Simulation summary

## Ca3Co2O6 (R-3c), Mn substituting for Co (site 1 of 2), 1 in 8
HISS results
theoretical widest gap near the Fermi level: 3.248 eV
theoretical gap between filled and empty levels: 3.248 eV
net spin moment of the cell: 14 μB
largest spin moment on one atom: 3.158 μB
expt.: Ca3Co2O6 (R-3c): band gap = 1.35 eV (film, UV-visible absorption)

## Ba2Sc2O5 (Pbam), Pb substituting for Ba, 1 in 8
HSE06 results
theoretical widest gap near the Fermi level: 3.938 eV
theoretical gap between filled and empty levels: 3.938 eV